Calculated properties

Calculations on a Sn atom occupying a Ge lattice site (Sn_Ge) in Ag₂CdGeS₄ (space group Pna2₁) (sublattice concentration 1/4) with HSE06 hybrid DFT yield an a of 13.95 Å, a length of lattice vector b of 8.154 Å, a c-axis lattice parameter of 6.674 Å, an average distance from the impurity site to the 4 nearest atoms of 2.400 Å and a relative variation of the volume per atom of 1.629 %. Calculations on intermetallic V₁₀Mo (space group C2/m) with r2SCAN meta-GGA yield an a of 12.40 Å, a length of lattice vector b of 4.251 Å, a c-axis lattice parameter of 6.498 Å, a crystal density of 6.793 g/cc, an avg. NN distance rNN of 2.543 Å and a lattice angle β of the conventional cell of 120.2 °. With PET-OMat-S (machine-learned potential), we obtain for vanadium(III) fluoride (VF₃) (space group Pnma) a volume of 14 Å3/atom. Measurements on VF3 (R-3c) find a volume of 12.95 Å³/atom (diffraction). With r2SCAN meta-GGA, we obtain for magnesium silver tin selenide (MgAg₂SnSe₄) (space group I4̄2m) a volume of 27 Å3/atom.